First-principles data

At the PBE level, orthorhombic Ti2IrNiGe2(100) (Pmn2_1) (d_slab = 3.9 Å) shows a specific surface energy of 1.73 J m⁻².
At the PBE0@PBE level, a (10-10)-oriented film of InN (about 12 Å thick, with gallium in place of the outermost indium) shows an electron affinity of 4.99 eV.
According to PBEsol, rhombohedral ordered InP0.5As0.5 (R-3m) has an average DOS within approximately ±0.4 eV of the Fermi level of 0.477 states/eV per atom.
At the PBEsol level, monoclinic In4Ga2Al3Sb3As6 (Cm) shows a calculated density of 5.088 g/cc, a mean nearest-neighbour distance of 2.542 Å, a lattice constant a of 7.344 Å, a lattice parameter b of 12.72 Å, a length of lattice vector c of 10.44 Å and a β (conventional cell) of 90.06 degrees.
At the SevenNet-0+D3(BJ) (machine-learned potential) level, orthorhombic Li4GeO4 (Cmcm) shows an average volume per atom of 9.6 Å^3/atom. Experimentally, it has a volume of 9.60 Å³/atom (diffraction).
According to r2SCAN, rock salt NaBr(001) (d_slab = 12.1 Å) has an ionization potential (IP) of 6.75 eV.
At the r2SCAN level, tetragonal Hf2TiC3(110) (I4/mmm) (d_slab = 9.1 Å) shows a mean nearest-neighbour distance of 2.199 Å, a separation of the film's two opposite outermost atomic planes of 6.879 Å and a shortest nearest-neighbor distance of 2.092 Å.
At the PBEsol level, tetragonal Th2Zn (I4/mcm) shows an elastic tensor component C33 of 106.2 GPa, an elastic tensor component C44 of 40.01 GPa, a VRH Poisson's ratio of 0.316, a polycrystalline longitudinal elastic wave velocity v_l of 3.226 km/s, an isotropic aggregate V_S of 1.673 km/s and a Debye temperature from elastic wave velocities of 188.9 K.
At the LDA level, hexagonal GeO2 (P6_422) shows a theoretical band gap E_g of 2.74 eV. In experiments on GeO2 (rutile, P42/mnm), the band gap is 4.68 eV.
According to PBEsol, orthorhombic Cd3ZnTe3Se (Amm2) has a m_h* (harmonic average over directions) of 0.149 m₀ and an energy relative to the composition-weighted average of Cd3ZnTe4 and Cd3ZnSe4 in their Amm2 forms of -0.950 meV/atom.
According to r2SCAN, a neutral Ge monovacancy (next to 1 Ge and 3 Sn) in trigonal SnGeSi (P3m1) (24 atoms per supercell) has an average DOS within approximately ±0.4 eV of the Fermi level of 0.191 states/eV per atom.
At the PBEsol level, a substitutional N impurity at the O site (next to 1 Al and 2 Ga) in monoclinic GaAlO3 (P2_1) (5.56% N-doped) shows a lattice constant a of 5.656 Å, a lattice parameter b of 5.040 Å, a length of lattice vector c of 5.666 Å, an avg. dopant–NN distance (3 neighbors) of 1.888 Å and a per-atom volume change ΔV/V_0 of 1.113 %.
At the PBE level, the (10-10) surface of ZrN (P63/mmc) (11.0 Å film) shows an electron work function of 3.94 eV. Experimentally, ZrN (Fm-3m) has a work function of 3.9 eV.
At the PBE level, alpha-Ti(0001) (d_slab = 13.9 Å) shows a specific surface energy of 1.97 J m⁻². As measured, Ti (P63/mmc) has a mean surface energy of 1.7 J/m².
According to PET-MAD-S 1.6 (machine-learned potential), trigonal Cd2PI(11-20) (P3m1) (d_slab = 10.9 Å) has a specific surface energy of 0.28 J m⁻².
According to PBE, tetragonal Mg2SnZnO4 (P4/mmm) (remark: doubtful: it includes the strain energy of another functional's geometry) has an energy relative to the composition-weighted average of Mg3ZnO4 and Sn3ZnO4 in their Pm-3m forms of 185.5 meV/atom.
According to PET-OMat-S (machine-learned potential), monoclinic Ni3Ga2Sn2 (C2/m) has a K_0 of 90 GPa.
At the PBEsol level, the (10-10) surface of Ta2NbN3 (P-62m) (4.5 Å film) shows a specific surface energy of 3.64 J m⁻².
According to r2SCAN, Ga2Al2SbAs3 (Fmm2) (remark: doubtful: it includes the strain energy of another functional's geometry) has a formation enthalpy of -0.45 eV atom⁻¹.
According to r2SCAN, the (010) surface of Hf2TaNbC4 (C2/m) (6.4 Å film) has an electron work function of 3.66 eV.
At the r2SCAN level, a substitutional In impurity at the Si site (site 3 of 3) in monoclinic Sn2Si5Ge7 (Cm) (substitution level 1/10) shows a lattice constant a of 7.033 Å, a lattice parameter b of 28.54 Å, a length of lattice vector c of 4.048 Å, an avg. dopant–NN distance (4 neighbors) of 2.609 Å and a per-atom volume change ΔV/V_0 of 1.939 %.
At the MS2 level, a nanosheet of monoclinic TaMoSe4 (Cm) (1-layer) shows an electron work function of 5.56 eV.
According to PBE+D3(BJ), monoclinic YLuCl6 (C2) has an average interlayer spacing of 5.969 Å.
According to rSCAN, a nanosheet of PtS2 has a theoretical band gap E_g of 2.05 eV.
According to PBE, triclinic Mg16In2Al3Sn3 (P1) (middle dopant–dopant configuration) has a minimum In–In separation of 4.303 Å.
At the MACE-MPA-0 (machine-learned potential) level, TaTiNb2O8 (Pmmm) shows an average volume per atom of 11.9 Å^3/atom.
According to WC, the (11-20) surface of NaFeO2 (R-3m) (4.3 Å film) has a max. atomic spin moment m_s of 3.111 Bohr magnetons.
According to r2SCAN, a neutral In vacancy in La2Ni2In (P4/mbm) (30-atom cell) has an average DOS within approximately ±0.4 eV of the Fermi level of 0.698 states/eV per atom.
At the GLLB-SC level, In2SeS (P3m1) shows a CBM effective mass of 0.14 m₀.
According to LDA, trirutile Li2TiF6(001) (d_slab = 8.9 Å) has an ionization potential (IP) of 8.35 eV.
According to RPBE, orthorhombic Li2Bi2Se3S(100) (Imm2) (d_slab = 5.6 Å) (remark: doubtful: it includes the strain energy of another functional's geometry) has a specific surface energy of 0.04 J m⁻².
According to PBEsol, tetragonal KNi2Se2(100) (I4/mmm) (d_slab = 7.7 Å) has an electron work function of 3.83 eV.